Calculated properties

compound	symmetry	system	observed	functional	remark	result
Zn4P2S	P4_32_12	(103) slab	-	r2SCAN+rVV10	may be polar	γ_surf 0.80 J/m^2
MnVSiO5	Cc	-	-	HSE06 hybrid DFT	-	volume per atom 11.6 Å³/atom
tellurium disulfide	C2	-	-	r2SCAN+rVV10	-	volume per atom 27.0 Å³/atom
Sr3Ni8B8	P-1	-	-	r2SCAN meta-GGA	-	magnetic moment 0.00 Bohr magnetons per atom
ilmenite silver antimonate	-	-	band gap = 2.5 eV (ilmenite, ceramic, 300 K, spectroscopic ellipsometry)	DD-RSH-CAM with spin-orbit coupling	-	calculated bandgap 3.29 eV
Co2Fe4O9	P-3c1	(01-13) slab	-	r2SCAN meta-GGA	-	γ_surf 1.37 J/m^2
WSi3	Pm-3n	-	-	r2SCAN meta-GGA	-	ρ 8.13 g/cm^3; decomposition energy (negative if stable) 481 meV/atom; crystal binding energy relative to isolated atoms 5.25 eV atom⁻¹; total density of states (TDOS) at E_F 0.41 per eV per atom
Pd5Te3	R3	-	-	r2SCAN+rVV10	-	enthalpy of formation -0.32 eV atom⁻¹